Crystal & Symmetry & System & lab value & Method & Remark & Result \\
\hline
β-Mg3As2 & P-3m1 & - & - & PBEsol & - & softest optical mode frequency at q = 0 (negative if unstable) 109.2 1/cm \\
KNbO3 & P4mm & +2.25% biaxial strain in the (001) plane & - & HSE06@PBE & - & calculated band-gap energy 3.36 eV \\
In$_2$AlAsSb$_2$ & No. 119 & - & - & r2SCAN & doubtful: it includes the strain energy of another functional's geometry & E$_f$ -0.28 eV atom⁻¹ \\
MgSbF5 & P21/c & +1.6% biaxial strain in the (010) plane & - & PET-MAD-S 1.6 (machine-learned potential) & - & average volume per atom 13.9 Å³/atom \\
InAlPSb & No. 25 & at 1.5 GPa & - & PBEsol & - & average DOS within approximately ±0.2 eV of the Fermi level 0.362 states/eV per atom; average Fermi velocity 9.487 10⁵ m/s \\
indium(I) iodide & No. 63 & - & - & PBEsol & - & hole effective mass (harmonic mean over directions) 0.189 m_0 \\
HCoSe2 & Cmcm, no. 63 & at 10 GPa & - & PET-OMat-S (machine-learned potential) & - & average volume per atom 15.1 Å³/atom \\
ordered Hg$_{0.375}$Zn$_{0.625}$S & No. 156 & +3% biaxial strain in the (0001) plane & - & AM05 & - & average volume per atom 22.7 Å³/atom \\
Ru2GeSi & P21 & -1.5% uniaxial strain along [010] & - & PET-OMat-S (machine-learned potential) & without LO-TO splitting & highest-frequency Γ mode without LO–TO splitting 412 1/cm \\
Pd$_3$Pt$_2$NiGe$_3$ & No. 6 & - & - & r2SCAN & - & average volume per atom 14.7 Å³/atom \\
Sc$_2$InGaSe$_6$ & No. 146 & +1% biaxial strain in the (0001) plane & - & PBEsol & doubtful: the gap is so narrow that the bands may be inverted & m$_e$* 0.42 m_0 \\
GaAl$_2$As$_2$Sb & No. 44 & - & - & PBEsol & - & m$_e$* 0.35 m_0 \\
BaGaBO$_3$H$_2$ & No. 176 & - & - & SevenNet-l3i5+D3(BJ) (machine-learned potential) & - & E$_f$ -1.74 eV atom⁻¹ \\
ordered Sn$_{0.5}$Ge$_{0.5}$Se$_2$ & No. 164 & +3% shear strain between [0001] and [1-100] & - & PBE+D3(BJ) & - & average nearest-neighbor distance 2.656 Å; d$_{min}$(Se–first shell) 2.589 Å; longest Se bond length in the first coordination shell 2.712 Å \\
mercury indium sulfide & No. 227 & - & volume = 22.57 Å³/atom (diffraction) & PBEsol & - & average volume per atom 23.0 Å³/atom \\
yttrium chloride & - & nanosheet & - & HSE06@PBE & - & electron affinity 2.65 eV \\
4H-SnS2 & P63mc & - & a = 3.65, c = 11.8 Å (berndtite-4H); SnS2 (hexagonal, P-3m1): density = 4.5 g/cm³ & PBE+D3(BJ) & - & unit-cell parameter a 3.666 Å; unit cell dimension c 11.63 Å; theoretical density 4.484 g cm⁻³; average nearest-neighbor distance 2.582 Å \\
PbGe$_3$ & No. 63 & - & - & LDA & - & B$_0$ 54 GPa \\
Li$_2$VNbO$_6$ & No. 146 & - & - & HSEsol & - & calculated minimum direct band gap 4.033 eV \\
full-Heusler Co$_2$FeGe & - & - & - & SevenNet-l3i5 (machine-learned potential) & - & average volume per atom 11.8 Å³/atom \\
ordered W$_{0.5}$Mo$_{0.5}$N & No. 164 & -0.5% biaxial strain in the (0001) plane & - & SevenNet-l3i5 (machine-learned potential) & - & average volume per atom 10.2 Å³/atom \\
In$_2$GaP$_3$ & No. 44 & - & - & LDA & - & average volume per atom 23.0 Å³/atom \\
Ge$_2$Sb$_2$S$_5$ & No. 8 & - & - & PBEsol & - & average volume per atom 22.3 Å³/atom \\
Zr$_3$Ni$_3$Sb$_4$ & No. 220 & at 7.5 GPa & - & PBEsol & without LO-TO splitting & highest-frequency Γ mode without LO–TO splitting 304 1/cm \\
Cd$_2$NF & No. 164 & - & - & PET-MAD-S 1.6 (machine-learned potential) & - & softest optical mode frequency at q = 0 (negative if unstable) -125.7 1/cm \\
CuPt-ordered InGaSb2 & R3m & - & - & WC & - & E$_f$ -0.08 eV atom⁻¹ \\
Sr2SbNbO6 & Pmm2 & - & - & WC & - & calculated band-gap energy 0.50 eV \\
Sr$_2$ZrTiO$_6$ & No. 25 & at 8 GPa & - & GLLB-SC & doubtful & hole effective mass (harmonic mean over directions) 1.565 m_0 \\
SnSc$_2$Te$_4$ & No. 119 & - & - & PET-OMAD-S (machine-learned potential) & - & second-order elastic constant C$_{44}$ 16.60 GPa; ν$_{VRH}$ 0.255; longitudinal sound velocity v$_l$ (polycrystalline) 3.819 km/s; polycrystalline shear wave velocity 2.191 km/s; Debye temperature from elastic wave velocities 233.4 K \\
ordered Ge$_{0.5}$Si$_{0.5}$O$_2$ & No. 82 & +2.25% biaxial strain in the (001) plane & - & PBE & - & softest optical mode frequency at q = 0 (negative if unstable) 137.7 1/cm; mean clamped-ion dielectric constant 2.439; polarization-averaged long-wavelength refractive index 1.562; birefringence (n$_e$ − n$_o$) 0.000 \\
LuIn3 & Pm-3m & on the lattice of LaIn3 & - & PBE & - & B$_0$ 28 GPa \\
InGaN2 & P3m1 & - & - & PET-OMat-S (machine-learned potential) & - & average volume per atom 13.9 Å³/atom \\